Experimentally, LiO (P63/mmc) has an optical gap of 3.0 eV (powder, 295 K, UV/Vis diffuse reflectance). LiO (P-62m, hexagonal) was studied in PBEsol, where its computed band gap equals 1.89 eV.
Within MACE-MPA-0 (machine-learned potential), C₂GeSnTa₂ (P3m1, trigonal) ((0001) in-plane biaxial strain of +1%, no out-of-plane cell relaxation) is found to have a strain energy E_s of 2.504 meV/atom and a mean in-plane stress σ_∥ (positive = tensile) of 2.309 GPa.
AlInO₇Zn₄ (P6₃/mmc, hexagonal) was studied in LDA (remark: doubtful: it includes the strain energy of another functional's geometry), where its E_form equals -1.98 eV atom⁻¹.
F₆NaTlZn₂ (Pmm2, orthorhombic) was studied in SevenNet-0 (machine-learned potential), where its V/N equals 14.2 Å³ per atom.
LiNa₃S₄Zn₂ (Imm2, orthorhombic) (at 5 GPa) was studied in PBEsol, where its electron effective mass equals 0.24 mₑ.
Cr₂Fe₃O₈ (Cmce, orthorhombic) was studied in PBE+U, where its a equals 6.091 Å, its length of lattice vector b equals 11.60 Å and its unit-cell parameter c equals 8.411 Å.
Within PBEsol, O₄TiV (Pmn2₁, orthorhombic) is found to have a theoretical density of 4.146 g/cm^3, a mean nearest-neighbour distance of 1.858 Å, an a of 2.885 Å, a length of lattice vector b of 9.319 Å, a unit-cell parameter c of 4.851 Å and a mean bond length between the V site and its 6 nearest neighbours of 1.933 Å.
Within AM05, ordered NbAs₀.₅P₀.₅ (Imm2, orthorhombic) (under biaxial strain of -1% in the (001) plane) is found to have a strain energy E_s of 3.853 meV/atom and a mean in-plane stress σ_∥ (positive = tensile) of -3.627 GPa.